Ag2F8PdSn (P-1) by r2SCAN meta-GGA => formation energy per atom -1.86 eV/atom
La5SiTe4 (I4/m), (001) surface, 12.7 Å film by r2SCAN meta-GGA => vacuum work function 2.80 eV
bcc V by r2SCAN+D3(BJ) => electronic DOS in a window of about ±0.2 eV centered on the Fermi energy 1.657 states/eV per atom, ⟨v_F⟩ 4.204 10⁵ m/s
Au2Pd3Pt (P4/mmm), neutral platinum-on-gold antisite (Pt_Au), 24-atom supercell by DFT-LDA => electronic DOS in a window of about ±0.4 eV centered on the Fermi energy 1.224 states/eV per atom
Ge3S2SnTe2 (Cm) by r2SCAN meta-GGA => calculated electronic band gap 0.36 eV
O8Sn7Zn (Amm2), copper at the tin position (Cu_Sn) (site 2 of 5), sublattice concentration 1/14 by r2SCAN+D3(BJ) => lattice constant a 3.809 Å, unit-cell edge length b 7.547 Å, c 19.13 Å, ⟨d_NN⟩ (dopant site, 4-fold coordination) 1.939 Å, change in cell volume per atom 0.133 %
F4Nb (I4/mmm) by DFT-LDA (remark: doubtful: it includes the strain energy of another functional's geometry) => formation energy per atom -3.12 eV/atom
SbSiV (P4/nmm), (100) face, 3.5 Å thick film by DFT-LDA (remark: doubtful: it includes the strain energy of another functional's geometry) => surface formation energy 1.83 J m⁻²
Nb3Ta8 (C2/m), (110) face, 8.9 Å thick film by HSE06 hybrid DFT => electronic DOS in a window of about ±0.2 eV centered on the Fermi energy 0.870 states/eV per atom
As2In6N3P (Cm) by DFT-LDA => calculated energy gap between occupied and unoccupied states 0.000 eV
AuPt (Cmmm), (100) face, 8.3 Å thick film by HSE06 hybrid DFT => vacuum work function 4.95 eV
MgIn8 (I4/mmm) by PET-OMAD-S (machine-learned potential) (remark: doubtful: it relaxed to a cell whose proportions differ from the given one's by over 8%) => elastic stiffness coefficient c44 11.74 GPa, polycrystalline Poisson's ratio ν (Hill average) 0.428, polycrystalline P-wave velocity 2.672 km s⁻¹, aggregate shear-wave velocity V_S 0.948 km s⁻¹, θ_D from elastic constants 109.8 K
Ga2Te5 (I4/m) by HSEsol => calculated max. energy gap near E_F 1.568 eV, calculated energy gap between occupied and unoccupied states 1.568 eV [observed: Ga2Te5 (I4/m): smallest direct gap = 1.36 eV (film, optical absorption corrected for scattering)]
Cd3S2Te (Imm2), (010) face, 12.8 Å thick film by HSE06 hybrid DFT => average nearest-neighbor distance 2.557 Å, z_max − z_min of the slab's atomic positions 11.11 Å, smallest interatomic separation 2.479 Å
BaO6PbTa2 (Cmmm), nitrogen at the oxygen position (N_O) (6-fold site), sublattice concentration 1/18 by DFT (PBEsol) => electronic DOS in a window of about ±0.4 eV centered on the Fermi energy 0.292 states/eV per atom
Ni6AuZn5 (P2/m) by r2SCAN meta-GGA => mean atomic volume 12.0 A^3/atom
Ca3N8Ta3W (R-3m), chlorine at the nitrogen position (Cl_N) (6-fold site), sublattice concentration 1/16 by BEEF-vdW (remark: doubtful: it includes the strain energy of another functional's geometry) => substitution energy E_sub 3.26 eV
HfMgMnSe4 (Imma), silver at the manganese position (Ag_Mn), sublattice concentration 1/4 by r2SCAN meta-GGA => substitution energy E_sub 2.04 eV
BaCu2Al3 (P6/mmm), neutral Cu-on-Al antisite, 36-atom cell, from the pure elements by HSE06 hybrid DFT (remark: doubtful: it includes the strain energy of another functional's geometry) => E_f 0.59 eV
In2Rh2Sn, (10-10)-oriented slab, ≈8-Å-thick layer with the outermost In substituted by Pb, indices in the ordered crystal's lattice basis by optB88-vdW => vacuum work function 4.24 eV
NSZr4, (110)-oriented slab, ~8 Å slab cut parallel to {100} of the tetragonal parent structure, with O occupying the outermost S sites by HISS+SOC => calculated electronic band gap 0.00 eV
Al2As4Ga3P (P1), germanium at the arsenic position (Ge_As) (site 4 of 4), sublattice concentration 1/12 by r2SCAN meta-GGA => lattice constant a 3.982 Å, unit-cell edge length b 5.626 Å, c 10.54 Å, ⟨d_NN⟩ (dopant site, 4-fold coordination) 2.421 Å, change in cell volume per atom 0.190 %
LaBi3 (I4/mmm), (100) surface, 7.1 Å film by r2SCAN meta-GGA => vacuum work function 3.91 eV
Mo6Nb5Ta (C2/m), titanium at the niobium position (Ti_Nb) (site 3 of 3), sublattice concentration 1/10 by vdW-DF-C09 => electronic DOS in a window of about ±0.4 eV centered on the Fermi energy 0.791 states/eV per atom